Within r2SCAN, MnFeCo2B2 (space group Fmm2) is found to have a site magnetic moment (max.) of 2.72 μ_B, a magnetization of 1.68 T, an absolute DOS spin polarization at EF of 37 % and a FM stabilisation energy against the most favourable competing order of 51 meV per magnetic atom. PbMn19O20 (space group I-4) was studied in r2SCAN+U, where its theoretical band gap equals 1.6 eV. sodium manganese oxide (Na3Mn2O5) (space group P-1) was studied in r2SCAN+U, where its site magnetic moment (max.) equals 3.30 μ_B, its magnetization equals 0.00 T and its FM stabilisation energy against the most favourable competing order equals -6 meV per magnetic atom. Within PBE, scandium manganese phosphide (ScMn2P2) (space group I4/mmm) is found to have a site magnetic moment (max.) of 0.84 μ_B, a magnetization of 0.00 T, an absolute DOS spin polarization at EF of 0.0 % and a FM stabilisation energy against the most favourable competing order of -14 meV per magnetic atom. Within r2SCAN+D4, SOCl2 (space group P-1) is found to have an enthalpy of formation of -0.7 eV atom⁻¹. lanthanum magnesium tin bromide (LaMgSnBr) (space group P-3m1) was studied in r2SCAN+rVV10, where its net magnetic moment μ equals 0.0 μ_B/atom. Within r2SCAN+rVV10, Si4C12ClF15 (space group P3) is found to have a net magnetic moment μ of 0.0 μ_B/atom. Within PBE, YTiBSe (space group P6_3mc) is found to have a volume of 18 A^3/atom. Ba2HfZrO6 (space group Fm-3m) was studied in r2SCAN, where its enthalpy of formation equals -3.6 eV atom⁻¹. Within r2SCAN+U, CsCoMnF6 (space group C2/m) is found to have a ρ of 4.21 g cm⁻³. Within r2SCAN, WSeBr (space group F-43m) is found to have a net magnetic moment μ of 0.0 μ_B/atom. Within r2SCAN+U, iron gallium molybdenum oxide (Fe2GaMoO6) (space group R3) is found to have a site magnetic moment (max.) of 3.94 μ_B, a magnetization of 0.77 T and a FM stabilisation energy against the most favourable competing order of -190.8 meV per magnetic atom. Within r2SCAN, sodium nickel cobalt oxide (Na2NiCoO4) (space group P2/m) is found to have a theoretical band gap of 0.0 eV. PbCl2-type CaF2 was studied in HSE06, where its volume equals 13 A^3/atom. Experimentally, CaF2 (Fm-3m) has a volume of 13.59 Å³/atom (diffraction). Within r2SCAN, tetragonal Mn2FeGa (space group I-4m2) is found to have an enthalpy of formation of -0.1 eV atom⁻¹. Au2O(CO3) (space group P-1) was studied in r2SCAN+rVV10, where its enthalpy of formation equals -0.6 eV atom⁻¹. Li3OF (space group R-3m) was studied in r2SCAN, where its ρ equals 2.15 g cm⁻³, its decomposition energy (negative if stable) equals 35 meV atom⁻¹ and its cohesive energy of the solid equals 4.11 eV atom⁻¹. Be2PH (space group R-3m) was studied in r2SCAN, where its enthalpy of formation equals -0.1 eV atom⁻¹. Within HSE06, rhodium niobium oxide (RhNbO4) (space group Imma) is found to have a theoretical Eg^dir of 1.91 eV. Within r2SCAN, NiTeSe (space group P3m1) is found to have a volume of 21 A^3/atom. Ba5Po3F4 (space group P4/mmm) was studied in r2SCAN+rVV10, where its ρ equals 6.53 g cm⁻³, its decomposition energy (negative if stable) equals 23 meV atom⁻¹ and its cohesive energy of the solid equals 4.88 eV atom⁻¹. Within r2SCAN+U, MgMnB2O5 (space group P-1) is found to have a ρ of 3.35 g cm⁻³ and a decomposition energy (negative if stable) of 0 meV atom⁻¹. potassium iron cobalt arsenide (KFeCoAs2) (space group P4/nmm) was studied in r2SCAN, where its site magnetic moment (max.) equals 2.82 μ_B, its magnetization equals 0.00 T, its absolute DOS spin polarization at EF equals 0.0 % and its FM stabilisation energy against the most favourable competing order equals -286 meV per magnetic atom. Within r2SCAN, intermetallic VIrPt2 (space group P4/mmm) is found to have a volume of 14 A^3/atom. lithium thallium zinc sulfide (LiTlZn2S4) (space group I-4) was studied in r2SCAN with spin-orbit coupling, where its r²SCAN valence-band split-off gap Δso equals 0.068 eV, its spin splitting at the top of the valence band with the r2SCAN meta-GGA equals 0.000 meV, its αR (VBM, r2SCAN) equals 0.06 eV Å, its spin splitting at the bottom of the conduction band with the r2SCAN meta-GGA equals 0.000 meV and its r2SCAN Rashba coefficient αR at the CBM equals 0.01 eV Å. Within r2SCAN+U+rVV10, ZnCo2MnO4 (space group R-3m) is found to have a ρ of 6.33 g cm⁻³ and a decomposition energy (negative if stable) of 33 meV atom⁻¹. Hf3Ta2Si3 (space group P63/mcm) was studied in PBE, where its net magnetic moment μ equals 0.0 μ_B/atom. Within PBE, α-NaMnO2 (space group C2/m) is found to have an enthalpy of formation of -1.7 eV atom⁻¹. Within r2SCAN, potassium magnesium iron telluride (KMgFeTe3) (space group Cmcm) is found to have a ρ of 4.38 g cm⁻³, a decomposition energy (negative if stable) of 49 meV atom⁻¹ and a cohesive energy of the solid of 3.06 eV atom⁻¹. InPaO4 (space group I41/amd) was studied in HSE06, where its theoretical band gap equals 3.9 eV. Li6CoAl3 (space group P4/mmm) was studied in PBE, where its enthalpy of formation equals -0.2 eV atom⁻¹. Within PBE, SmMn2SiC (space group Cmcm) is found to have a volume of 14 A^3/atom.